DFT results

TaVO5 [Cmmm, No. 65] / DFT-PBEsol / heat of formation -2.4 eV atom⁻¹
CuSe [Fm-3m, No. 225] / DFT (r2SCAN) / calculated band gap 0.0 eV
YScTa2O8 [C2, No. 5], +1% biaxial strain in the (001) plane / DFT-PBE / longest O bond length in the first coordination shell 1.972 Å / strain component in the direction normal to (001) -0.901 %
LuNi2Ge2 [I4/mmm, No. 139] / DFT (r2SCAN) (remark: without LO-TO splitting) / highest-frequency Γ mode without LO–TO splitting 268 cm^-1
PbSi3C6 [R3m, No. 160] / rev-vdW-DF2 / D(E) averaged from about 0.2 eV below to about 0.2 eV above EF 0.185 states/eV per atom
AlB2-type CrB2 [P6/mmm, No. 191], at 4 GPa / DFT-PBEsol / net spin moment 0.3 μ_B/atom
Gd2O2Se [P-3m1], +1.5% uniaxial strain along [0001], other dimensions held / SevenNet-l3i5+D3(BJ) (machine-learned potential) (remark: without LO-TO splitting) / highest-frequency Γ mode without LO–TO splitting 405 cm^-1
TiWCo2 [P4/mmm] / MACE-MPA-0 (machine-learned potential) / compression modulus 221 GPa
Fe [Fm-3m, No. 225] / SevenNet-0 (machine-learned potential) / isotropic shear modulus μ (Hill approximation) 53.96 GPa / VRH-averaged elastic modulus E 108.1 GPa / elastic stiffness c11 48.51 GPa / elastic stiffness c12 29.99 GPa / elastic stiffness c44 138.6 GPa / Poisson's ratio from the Hill-averaged bulk and shear moduli 0.002 [experimental value: Fe (Im-3m): shear modulus = 82 GPa (polycrystal, electrolytic), Poisson's ratio = 0.293 (293 K); Fe (bcc, Im-3m): Young's modulus = 197 GPa]
cubic BAs, +1% biaxial strain in the (001) plane / SCAN / volume per atom 14 Å³/atom [experimental value: unstrained BAs (F-43m): volume = 13.63 Å³/atom (diffraction)]
ZrVSe2Te2, two-dimensional (2D) nanosheet, +2.4% biaxial strain in its plane / hybrid DFT (HSE06) / net spin moment 0.3 μ_B/atom
K2TaNbO6 [P4mm, No. 99] / DFT-PBE (remark: doubtful) / conduction-band effective mass 0.42 mₑ
GeSi3 [P-4m2, No. 115] / PET-OMat-S (machine-learned potential) / volume per atom 21 Å³/atom
W2NbCN2 [Cm, No. 8], Cm order with 56% unlike pairs / TPSS (remark: doubtful: it includes the strain energy of another functional's geometry) / energy difference ΔE with respect to the Pm ordered configuration 2.353 meV atom⁻¹
MgNiSc4O8 [F-43m] / DFT-PBEsol / maximum local spin moment 1.550 Bohr magnetons
CaMg14Nb [P-6m2], -1.6% biaxial strain in the (0001) plane / DFT-PBE / D(E) averaged from about 0.4 eV below to about 0.4 eV above EF 0.615 states/eV per atom
Au7Ag [Pmmm, No. 47], +0.75% uniaxial strain along [001] / DFT (r2SCAN) / volume per atom 17 Å³/atom
FeSe [P4/nmm, No. 129], on the lattice of FeTe / rVV10 / ⟨dNN⟩ 2.328 Å / mean bond length between the Se site and its 4 nearest neighbours 2.328 Å
BiSbTe3, two-dimensional (2D) nanosheet / PBE+D3(BJ) / valence band maximum below the vacuum level 5.1 eV
Mn3Ge [Pm-3m, No. 221] / PW91 / D(E) averaged from about 0.2 eV below to about 0.2 eV above EF 1.085 states/eV per atom / average Fermi velocity 1.933 10⁵ m/s / degree of spin polarisation around EF 59.31 %
Sn2Si3C5 [R3m] / rev-vdW-DF2 / volume per atom 13 Å³/atom
B2 HgMn / BLYP (remark: doubtful: it includes the strain energy of another functional's geometry) / heat of formation 0.3 eV atom⁻¹ [experimental value: formation enthalpy = -1 kcal/mol, or -0.0217 eV/atom]
Ge3Si [P-4m2, No. 115], -1.5% uniaxial strain along [100] / GFN1-xTB (tight binding) / lowest zone-centre optic mode frequency (negative when imaginary) 68.77 cm^-1
CrPdOSe [Pm, No. 6] / SCAN / D(E) averaged from about 0.4 eV below to about 0.4 eV above EF 0.465 states/eV per atom / maximum local spin moment 2.692 Bohr magnetons